Simulation summary

Compound; Symmetry; Case; lab value; Method; Remark; Result
rock-salt KBr; Fm3̄m, #225; structure from r2SCAN with the rVV10 vdW correction; band gap 7.4 eV; DFT-HSE06; -; calculated band gap 5.7 eV
zinc-blende CdTe; F4̄3m, #216; -; formation enthalpy -100.8 kJ/mol, or -0.5224 eV/atom (zincblende, 300 K); B3LYP; -; ΔEf -0.7 eV per atom
alpha-KNO3; Pnma; -; refractive index 1.335 (at 589 nm, lower of two listed indices), size of the birefringence 0.172 (niter, single crystal, at 589 nm); DFT-PBEsol; of the electrons alone, at long wavelengths; "optical index n 1.46; birefringence 0.172"
wurtzite InN; P6₃mc, #186; -; volume 15.39 Å³/atom (diffraction); r2SCAN+rVV10; -; volume per atom 15 Å^3/atom
NaB₁₅; Imma, #74; -; -; B3LYP; -; ΔEf -0.1 eV per atom
stibiocolumbite (NbSbO₄); -; -; -; r2SCANh; -; ΔEf -2.3 eV per atom
MoCeO₄Cl; Pc, #7; -; -; revPBE; -; "m_spin(Ce) 0.90 Bohr magnetons; m_spin(Mo) 0.03 Bohr magnetons"
Na₂Be₄B₄O₁₁; P1, #1; at the r²SCAN equilibrium geometry; -; PBEsol-1/2; -; calculated smallest direct band-gap energy Eg,dir 8.14 eV
Ba2NiWO6; Fm-3m; -; volume 13.12 Å³/atom (diffraction); revTPSS; -; volume per atom 13 Å^3/atom
Pd₃P₂S₈; P3̄m1, #164; -; band gap 2.12 eV; optB86b-vdW; -; calculated band gap 1.4 eV
SnVRh₂; I4/mmm, #139; -; -; BEEF-vdW; in its own antiferromagnetic order; net magnetic moment μ 0.0 μB per atom
Sn₃HgCs₂Se₈; P2₁2₁2₁, #19; -; volume 33.20 Å³/atom (293 K, diffraction); DFT-PBEsol; -; volume per atom 33 Å^3/atom